compound	space group	system	experiment	functional	remark	result
Pb$_2$Mg$_6$Se$_4$Te$_3$S	Fmm2, No. 42	-	-	PET-OMat-S (machine-learned potential)	-	lowest Γ-point phonon frequency excluding acoustic modes (imaginary reported as negative) 21.28 cm⁻¹
HfCo$_2$NiSi$_5$	P3m1, No. 156	-	-	DFT (r2SCAN)	-	atomic volume 13.8 Å3/atom
Ge2ZnS2Te	P-3m1	-	-	hybrid DFT (HSE06)	doubtful: it includes the strain energy of another functional's geometry	formation enthalpy -0.18 eV/atom
MoF$_6$ (molybdenum hexafluoride)	P-31m, No. 162	under 2 GPa	-	HSE06+D3	-	calculated band gap 5.97 eV
HfZr3N4	C2/m	-	-	DFT-LDA	-	N(E) within ~0.2 eV of E$_F$ 0.315 states/eV per atom
NpCo$_2$	Fd-3m, No. 227	-	volume 14.56 Å³/atom (diffraction)	DFT (r2SCAN)	-	atomic volume 13.0 Å3/atom
Pd3Si	Pm-3m	-	Pd3Si (Pnma): formation enthalpy -252.3 kJ/mol, or -0.65373 eV/atom	MACE-MPA-0 (machine-learned potential)	-	formation enthalpy -0.40 eV/atom
Na2Ta2Se3S	P3m1	-1% biaxial strain in the (0001) plane	-	DFT (r2SCAN)	-	average electron effective mass 0.49 m_e
Ga$_5$PSb$_4$	I-4, No. 82	under 3 GPa	-	DFT (r2SCAN)	-	bulk modulus B$_0$ 72 GPa
MgRhCuZn	Pmmm, No. 47	-	-	DFT (PBEsol)	-	N(E) within ~0.2 eV of E$_F$ 0.273 states/eV per atom; average Fermi velocity 6.635 10⁵ m/s
Pd$_5$SnAs$_2$	Immm, No. 71	-	-	DFT (r2SCAN)	-	formation enthalpy -0.38 eV/atom
LaPt3B	P4mm	-	-	hybrid DFT (HSE06)	-	formation enthalpy -1.03 eV/atom
K$_2$CdGe	Cmcm, No. 63	at the lattice parameters of K$_2$CdSn	-	r²SCAN0	-	calculated band gap 1.04 eV
Mg$_3$CdF$_8$	Cmmm, No. 65	+1.5% biaxial strain parallel to (100)	-	DFT (PBEsol)	without LO-TO splitting	top zone-centre optical mode 489 cm⁻¹
PbHfSe3	Pm-3m	-	-	hybrid DFT (HSE06)	-	average electron effective mass 0.21 m_e
C$_{16}$H$_{24}$Cl$_2$N$_2$O$_4$	P-1, No. 2	+1% biaxial strain parallel to (001)	-	r²SCAN+D3(BJ)	-	strain energy 0.104 meV atom⁻¹; average in-plane stress (tensile positive) 0.218 GPa